Task: estimate the r2SCAN meta-GGA result for InGaCl6 [C2].
Answer: calculated direct band gap 4.453 eV

Task: estimate the HSE06 hybrid DFT result for Cu2 Hg1 S1 Sn1 Te3 [Cm] (+3% uniaxial deformation along [010], cell otherwise fixed) (remark: doubtful).
Answer: calculated direct band gap 0.316 eV

Q: What does TPSS give for In1 Sb1 Se1 Te2 [R3m]?
A: The calculated direct band gap is 0.283 eV.

Q: What does mTASK give for Ta3NbO10 [P1] (+1.5% uniaxial strain along [100])?
A: The calculated direct band gap is 4.234 eV.

Task: estimate the GGA-PBEsol result for CsH5P2O8 [P-1] (+3% biaxial strain in the (100) plane, other dimensions held).
Answer: calculated direct band gap 5.435 eV

Q: What does r2SCAN0 give for orpiment (As2S3) [P21/c] (+2% biaxial strain in the (010) plane)?
A: The calculated direct band gap is 3.892 eV.
In experiments on unstrained As2S3 (phase not stated), the smallest direct gap is 2.9 eV (single crystal, 10 K, strong direct-transition edge, optical absorption).

Q: What does HSE06+D3 give for C4H3N3 [Pc]?
A: The calculated direct band gap is 5.635 eV.

Q: What does HSE06 hybrid DFT give for ScKS2O8 [C2/m]?
A: The calculated direct band gap is 6.439 eV and the median optical transition energy E_med is 14.21 eV.

Q: What does TASK give for C22H14N2 [P21/c]?
A: The calculated direct band gap is 2.662 eV.

Q: What does HSE06 hybrid DFT give for Cd1 Hg3 S2 Se2 [Cmm2] (at the lattice parameters of Hg3PbS2Se2) (remark: doubtful: it relaxed to a cell whose proportions differ from the given one's by over 8%)?
A: The calculated direct band gap is 0.400 eV.

Q: What does evGW0@r2SCAN give for Ba2MnZnO2SeS [P3m1] (spins alternating (0001) planes)?
A: The calculated direct band gap is 2.095 eV.

Task: estimate the N12-SX result for Al4 As1 N2 P1 [Pmm2].
Answer: calculated direct band gap 0.731 eV and median optical transition energy E_med 5.666 eV

Q: What does HSE06+D3(BJ) give for Cu4 Hf1 Se6 Zr1 [Pm] (under uniaxial strain of +0.8% in the [010] direction)?
A: The calculated direct band gap is 1.209 eV.

Task: estimate the PBEsol0 result for Mg2Zn2SeTe3 [P-4m2].
Answer: calculated direct band gap 3.129 eV and median optical transition energy E_med 6.367 eV

Task: estimate the rMGGAC result for Cd3 Mg1 S6 Zn2 [P3m1] (under biaxial strain of -3% in the (11-20) plane).
Answer: calculated direct band gap 2.498 eV

Q: What does DSH give for In2 Pb1 Te4 [I422]?
A: The calculated direct band gap is 1.238 eV.

Q: What does r2SCAN+D3(BJ) give for C6H5ClN2O2 [Pc] (at 1.5 gigapascals)?
A: The calculated direct band gap is 1.694 eV.

Q: What does HSEsol give for CSe2 [P42/mnm] (at 6 GPa)?
A: The calculated direct band gap is 1.917 eV.

Task: estimate the DD-r2SCANH result for N [Immm].
Answer: calculated direct band gap 14.92 eV
Experiment gives N2 (Pa-3) an optical gap of 8.5 eV (film, 6 K, VUV absorption).

Q: What does HSE06 hybrid DFT give for N2 O1 Zr2 [I4/mmm] (under biaxial strain of +3% in the (100) plane, other dimensions fixed)?
A: The calculated direct band gap is 2.986 eV.

Task: estimate the HSE06 hybrid DFT result for Ga2Al3N4P [I-4m2].
Answer: calculated direct band gap 1.414 eV

Q: What does mBJ give for ordered Zr0.5Ti0.5O2 [P2/c]?
A: The calculated direct band gap is 4.244 eV.
In the lab, Zr0.5Ti0.5O2 (alloy, Pbcn) shows a band gap of 3.65 eV (diffuse reflectance at room temperature).

Q: What does HSE06 hybrid DFT give for Ag1 Cu3 Si2 Te8 Zn2 [C2] (under biaxial strain of +0.5% in the (010) plane)?
A: The calculated direct band gap is 1.007 eV and the median optical transition energy E_med is 4.427 eV.

Task: estimate the HSE06@PBE result for B1 Ge1 Li1 O4 [I-4] (under biaxial strain of +0.5% in the (110) plane).
Answer: calculated direct band gap 6.909 eV